Computed values

antifluorite Rb2S (space group Fm-3m) by SevenNet-l3i5+D3(BJ) (machine-learned potential) -> mean atomic volume 38.6 A^3/atom [lab value: volume = 37.31 Å³/atom (diffraction)]
In2TeSe, sheet by HSE06@PBE -> calculated Eg (direct) 1.775 eV
Ge3Si5 (space group Cmm2) by optB88-vdW (remark: without LO-TO splitting) -> highest-frequency Γ mode without LO–TO splitting 474 cm⁻¹
Zr2Ti3N5 (space group C2/m), +2.4% uniaxial strain along [001], other dimensions held by PBE -> electronic density of states near the Fermi level (within about 0.2 eV) 0.435 states/eV per atom, E_strain 7.795 meV per atom, tension-positive uniaxial stress 9.805 GPa
trigonal S2Se4Sn3 (space group P-3m1, #164), ordered P-3m1 structure with 17% unlike-atom pairs by HSE06 -> calculated energy gap 1.23 eV
AlB2-type B2V (space group P6/mmm, #191), (0001) plane strained biaxially by -2% by r2SCAN -> electronic density of states near the Fermi level (within about 0.2 eV) 0.384 states/eV per atom, mean magnitude of the group velocity on the Fermi surface 5.170 10⁵ m/s, E_strain 15.96 meV per atom, mean in-plane normal stress in the tension-positive convention -16.78 GPa
hexagonal CoGe2NiPd2 (space group P-6m2, #187), lattice parameters set to Pd2PtNiGe2 values by LDA -> electronic density of states near the Fermi level (within about 0.2 eV) 0.665 states/eV per atom
monoclinic ordered Ga0.25Al0.75As (space group Cm, #8) by revPBE+D3(BJ) -> conduction-band effective mass 0.14 m₀
tetragonal GeHf2O8Si (space group I-4m2, #119) by r2SCAN -> mean atomic volume 11.2 A^3/atom
ScGa2AlN4 (space group P-42m) by SevenNet-l3i5 (machine-learned potential) -> enthalpy of formation -0.96 eV atom⁻¹
orthorhombic BInN2 (space group Cmm2, #35) by optB88-vdW -> enthalpy of formation 0.05 eV atom⁻¹
monoclinic BiSbSe3 (space group Cc, #9), (100) plane strained biaxially by -1% by PBE -> maximum first-shell bond length around antimony 2.746 angstrom, εzz (z normal to the (100) plane) 0.940 %
CdHgSe2 (space group P3m1), +2.4% uniaxial strain along [1-100], other dimensions held by PET-OMAD-S (machine-learned potential) -> E_strain 3.502 meV per atom, tension-positive uniaxial stress 1.629 GPa
tetragonal NbO8Si2Y (space group I-4, #82), under biaxial strain of +1.5% in the (100) plane, other dimensions fixed by PBEsol (remark: doubtful: the k-points may have missed a band edge, or a crossing of bands) -> conduction-band effective mass 5.36 m₀
rhombohedral Al4AsGaP4 (space group R3m, #160), under an applied pressure of 4 GPa by LDA -> mh* (harmonic average over directions) 0.323 m₀
rocksalt AgBr by LAK -> calculated Eg (direct) 3.271 eV [lab value: AgBr (phase not stated): smallest direct gap = 4.44 eV (4.2 K, exciton peak plus binding energy, optical absorption)]
trigonal CGe11 (space group P3m1, #156) by r2SCAN -> density 5.320 g/cm³, avg. NN distance rNN 2.338 angstrom, lattice parameter along the a axis 3.908 angstrom, lattice parameter c 19.14 angstrom, average nearest-neighbor distance at the 4-coordinate C site 2.241 angstrom
cubic CuIn (space group Pm-3m, #221) by r2SCAN (remark: doubtful: it includes the strain energy of another functional's geometry) -> total-energy difference E − E_P3m1 -83.77 meV per atom
hexagonal CO2 (space group P6222, #180), under an applied pressure of 9 GPa by HSE06@PBE -> calculated Eg (direct) 8.938 eV
tetragonal InPbSe2 (space group P4/mmm, #123) by revPBE+D3(BJ) -> enthalpy of formation -0.47 eV atom⁻¹
orthorhombic HfPtSi2 (space group Pmn21, #31), (100) plane strained biaxially by +1.5% by PET-OMat-S (machine-learned potential) -> E_strain 3.189 meV per atom, mean in-plane normal stress in the tension-positive convention 2.207 GPa
rhombohedral ordered Ti0.5Zr0.5O2 (space group R-3m, #166), under an applied pressure of 9 GPa by LAK -> mh* (harmonic average over directions) 0.655 m₀
CsPbCl3 (space group R3m), +0.5% biaxial strain in the (0001) plane by HSE06@PBE -> calculated Eg (direct) 2.474 eV
orthorhombic Al6Ni3PtRh2 (space group Pmm2, #25) by SevenNet-0 (machine-learned potential) (remark: doubtful: it relaxed to a cell whose proportions differ from the given one's by over 8%) -> enthalpy of formation -0.85 eV atom⁻¹
FeTaS2Te2 (space group P-6m2) by PBE -> total magnetic moment per atom 0.26 μ_B/atom
hexagonal GeTe (space group P63/mmc, #194) by LDA -> enthalpy of formation 0.01 eV atom⁻¹ [lab value: GeTe (R3m): formation enthalpy = -7.8 kcal/mol (298 K)]
normal spinel Mg2TiO4 (space group Fd-3m) by PBEsol -> Voigt-Reuss-Hill Poisson ratio ν_VRH 0.280, longitudinal acoustic velocity (polycrystalline average) 8.628 km s⁻¹, transverse acoustic velocity vT in polycrystalline form 4.767 km s⁻¹, θD from the mean sound velocity 722.0 K [lab value: longitudinal speed of sound = 8.48 km/s (spinel, polycrystal), transverse speed of sound = 4.67 km/s (spinel, polycrystal)]
Fe2Co2Ni (space group R3m), -4.5% biaxial strain in the (0001) plane, other dimensions held by PBE -> total magnetic moment per atom 1.53 μ_B/atom
tetragonal CaO6Sn2Sr (space group P4/mmm, #123) by PBE (remark: doubtful) -> mh* (harmonic average over directions) 1.044 m₀
AgCuPdSn (space group R3m) by r2SCAN+rVV10 -> mean atomic volume 16.0 A^3/atom
alpha-TeO2 (space group P41212), -1.2% uniaxial strain along [110] by PBEsol -> mean atomic volume 14.2 A^3/atom [lab value: unstrained TeO2 (P41212): volume = 14.70 Å³/atom (diffraction)]
Ni4GaAl7 (space group R3m) by MACE-MPA-0 (machine-learned potential) -> frequency of the lowest Γ-point optical mode (negative values denote imaginary frequencies) 72.11 cm⁻¹